DFT results

ScHf4Ti (space group Amm2) was studied in PET-OMAD-S (machine-learned potential), where its bulk modulus equals 88 GPa. Within TM, Cd2Mg2Ca (space group #139) is found to have a formation energy from the elements of -0.11 eV/atom. Within DFT (PBEsol), Sc2YMgO (space group #123) is found to have an elastic modulus C33 of 170.0 GPa, an elastic modulus C44 of 60.99 GPa, a direction-averaged ω_p of 2.954 eV, a basal-plane Drude plasma energy ħω_p of 2.874 eV, an unscreened plasma frequency along c of 3.107 eV and a mean ρ_0 × λ over crystal directions of 19.13 10⁻¹⁶ Ω m². paramontroseite vanadium dioxide (space group #62) (-2.4% biaxial strain in the (010) plane) was studied in DFT (PBEsol) (remark: without LO-TO splitting), where its top zone-centre optical mode equals 670 1/cm. Experiment gives unstrained VO2 (low-temperature phase, P21/c) a highest zone-centre phonon of 710 cm⁻¹ (infrared-active, E perpendicular to a_m, infrared spectroscopy). Zn2Mg2Hg3Se7 (space group #1) was studied in SOGGA (remark: doubtful: it includes the strain energy of another functional's geometry), where its ΔE_mix vs. R3 Hg3Zn4Se7 and R3 Hg3Mg4Se7 equals 2.340 meV atom⁻¹. Within DFT (PBEsol), GaCoCuSc (space group #216) is found to have a formation energy from the elements of -0.36 eV/atom. Within SOGGA, Cu4Pd3Zn (space group #229) is found to have an electronic DOS in a window of about ±0.4 eV centered on the Fermi energy of 0.355 states/eV per atom and a max. Γ phonon freq. (computed cell) of 262.1 1/cm. Within DFT (PBEsol), ordered Mg0.25Cd0.25Hg0.5Se (space group #6) is found to have an elastic-constant Debye temperature T_D of 164.5 K. Within r2SCAN+D3(BJ), rhombohedral bismuth triselenide (space group #166) (+2.4% uniaxial strain along [11-20]) (remark: without LO-TO splitting) is found to have a top zone-centre optical mode of 180 1/cm. When unstrained Bi2Se3 (R-3m) is measured, the highest zone-centre phonon is 173 cm⁻¹ (Raman). GaAl3AsSb3 (space group R3m) was studied in DFT-LDA (remark: doubtful: it includes the strain energy of another functional's geometry), where its formation energy from the elements equals -0.21 eV/atom. titanium trisulfide (TiS3) (space group #63) (-0.75% biaxial strain in the (010) plane) was studied in rVV10, where its wavenumber of the lowest-lying optical phonon at the Brillouin zone centre (negative if imaginary) equals 53.69 1/cm. Within r2SCAN meta-GGA, MoNbTaP3 (space group #146) is found to have a formation energy from the elements of -0.93 eV/atom. CuMg2N2 (space group #12) was studied in r2SCAN+rVV10, where its calculated smallest valence-to-conduction band gap at the same k-point equals 0.682 eV. Rh2PdZn3 (space group P4/mmm) (+1% biaxial strain in the (100) plane) was studied in DFT (PBEsol), where its wavenumber of the lowest-lying optical phonon at the Brillouin zone centre (negative if imaginary) equals 105.0 1/cm. Within DFT (PBEsol), AuZnKSe2 (space group #67) is found to have an effective mass of electrons of 0.30 mₑ. Within PET-MAD-S 1.6 (machine-learned potential), ordered AlAs0.8Sb0.2 (space group #119) is found to have a Hill-averaged shear modulus G_H of 37.07 GPa, an aggregate Young's modulus Y (VRH) of 93.24 GPa, an elastic modulus C11 of 119.4 GPa, an elastic modulus C12 of 25.31 GPa, an elastic modulus C13 of 47.66 GPa and an elastic modulus C33 of 97.25 GPa. wurtzite-stannite HgCu2GeS4 was studied in r2SCAN meta-GGA, where its max. Γ phonon freq. (computed cell) equals 385.9 1/cm. Within DFT (PBEsol), ordered Ba0.5Ca0.5Cu2Si2 (space group #65) is found to have a bulk modulus of 93 GPa. Sn3Se4Te2 (space group P-3m1) was studied in rVV10, where its elastic modulus C33 equals 19.50 GPa, its elastic modulus C44 equals 8.45 GPa and its Poisson's ratio (Hill) equals 0.323. Within HSE06 hybrid DFT, RhZr2Mg (space group #99) (+0.5% uniaxial strain along [110]) is found to have a calculated VBM–CBM gap of 0.00 eV. TiGaB (space group P-6m2) (+0.5% biaxial strain in the (0001) plane) was studied in DFT (PBEsol), where its wavenumber of the lowest-lying optical phonon at the Brillouin zone centre (negative if imaginary) equals 127.8 1/cm. Sn4AuPt (space group #123) was studied in DFT (PBEsol) (remark: without LO-TO splitting), where its top zone-centre optical mode equals 158 1/cm. Sc2Te (space group P-3m1) was studied in revTPSS, where its electronic DOS in a window of about ±0.2 eV centered on the Fermi energy equals 1.576 states/eV per atom and its mean Fermi velocity ⟨v_F⟩ equals 1.686 10⁵ m/s. Within HLE17, Al4NP2As (space group Pmm2) (+0.5% uniaxial strain along [001]) is found to have a calculated smallest valence-to-conduction band gap at the same k-point of 1.438 eV.